Ga4PAs3 (Pm, #6), at 2 gigapascals / GFN1-xTB (tight binding) / volume: 22.8 Å³ per atom
NbAs (niobium arsenide) (I41md, #109) / PBEsol / volume: 17.1 Å³ per atom [lab value: volume 17.39 Å³/atom (diffraction)]
Ga2Al2GeO8 (C2/m, #12), [010] axis strained uniaxially by +1% / PBEsol / volume: 10.4 Å³ per atom
Sc2InGaO6 (scandium indium gallium oxide) (R3, #146), [1-100] axis strained uniaxially by +1.5% / PET-OMAD-S (machine-learned potential) / volume: 11.4 Å³ per atom
Pb3SnO4 (lead tin oxide) (P4mm, #99) / LDA / volume: 18.3 Å³ per atom
LiBeAs (lithium beryllium arsenide) (P63/mmc, #194) / r2SCAN / volume: 15.6 Å³ per atom [lab value: LiBeAs (P4/nmm): volume 14.57 Å³/atom (diffraction)]
Zr4Nb2CN5 (Pm, #6), (100)-plane biaxial strain: +1% / PBEsol / volume: 11.6 Å³ per atom
NaHF2 (R-3m, #166), [0001] axis strained uniaxially by -3.6% / PBE+D3(BJ) / volume: 12.3 Å³ per atom [lab value: unstrained NaHF2 (R-3m): volume 11.98 Å³/atom (diffraction)]